1. Cd5S3SeTe [No. 160]: PBE+D3(BJ) (remark: doubtful: it includes the strain energy of another functional's geometry) ΔEf -0.59 eV per atom
2. W3Ge2Si4 [No. 12]: DFT-PBEsol ΔEf -0.29 eV per atom
3. C54 TiSi2 [Fddd]: DFT-PBEsol ΔEf -0.67 eV per atom; vs lab value: formation enthalpy -170 kJ/mol (give or take 0.029, by high-temperature calorimetry)
4. BaH2GeO4 [No. 122]: PBEsol+D3(BJ) (remark: doubtful: it includes the strain energy of another functional's geometry) ΔEf -1.94 eV per atom
5. Al3Ga2As4Sb [No. 160]: PBE+D3(BJ) (remark: doubtful: it includes the strain energy of another functional's geometry) ΔEf -0.29 eV per atom
6. marcasite-type CuSe2: DFT-PBE ΔEf -0.09 eV per atom; vs lab value: formation enthalpy -43.1 kJ/mol (at 298 K, by calorimetry)
7. MoTaCN [No. 187]: DFT-PBEsol ΔEf -0.58 eV per atom
8. TiSnS4 [Imma]: DFT (LDA) (remark: doubtful: it includes the strain energy of another functional's geometry) ΔEf -0.90 eV per atom
9. ordered GaAs0.2Sb0.8 [No. 8]: DFT-PBE (remark: doubtful: it includes the strain energy of another functional's geometry) ΔEf -0.19 eV per atom
10. CoPt3Pd8Ni4 [R3m]: MACE-MPA-0 (machine-learned potential) ΔEf 0.03 eV per atom
11. Sn3Cd3Ni2Ag2 [No. 6]: DFT-PBE ΔEf -0.02 eV per atom
12. SnHfS2Se2 [No. 10]: PBE+D3(BJ) ΔEf -0.95 eV per atom
13. SnPtS2Se2 [P2/m], sheet, 1 layer: PET-OMat-S+D3(BJ) (machine-learned potential) ΔEf -0.36 eV per atom
14. NiAs-type TiS: DFT-PBEsol ΔEf -1.59 eV per atom; vs lab value: formation enthalpy -282.1 kJ/mol, or -1.462 eV/atom (298.15 K)
15. VMn2PO7 [No. 8]: WC (remark: doubtful: it includes the strain energy of another functional's geometry) ΔEf -2.22 eV per atom
16. Mg2Na4Se3S [No. 42]: DFT-PBEsol ΔEf -1.06 eV per atom
17. Ga3Al2PSb4 [Cm]: PET-OMat-S (machine-learned potential) ΔEf -0.18 eV per atom
18. GaIn2S4 [No. 156]: PBEsol+D3(BJ) (remark: doubtful: it includes the strain energy of another functional's geometry) ΔEf -0.58 eV per atom
19. BiSbSe2Te [No. 160], isolated sheet, 1 layer: r²SCAN+D3(BJ) (remark: doubtful: it includes the strain energy of another functional's geometry) ΔEf -0.21 eV per atom
20. Al3GaIn2Sb2As4 [No. 8]: DFT-PBEsol ΔEf -0.23 eV per atom
21. InTlCs2F6 [No. 225]: DFT-PBE (remark: doubtful: it includes the strain energy of another functional's geometry) ΔEf -2.49 eV per atom
22. Cd11Ba [No. 141]: vdW-DF-cx (remark: doubtful: it includes the strain energy of another functional's geometry) ΔEf -0.20 eV per atom
23. AgTiHf [No. 107]: DFT-PBEsol ΔEf -0.09 eV per atom
24. Cs2HgCl4 [P21]: DFT-r2SCAN (remark: doubtful: it includes the strain energy of another functional's geometry) ΔEf -1.64 eV per atom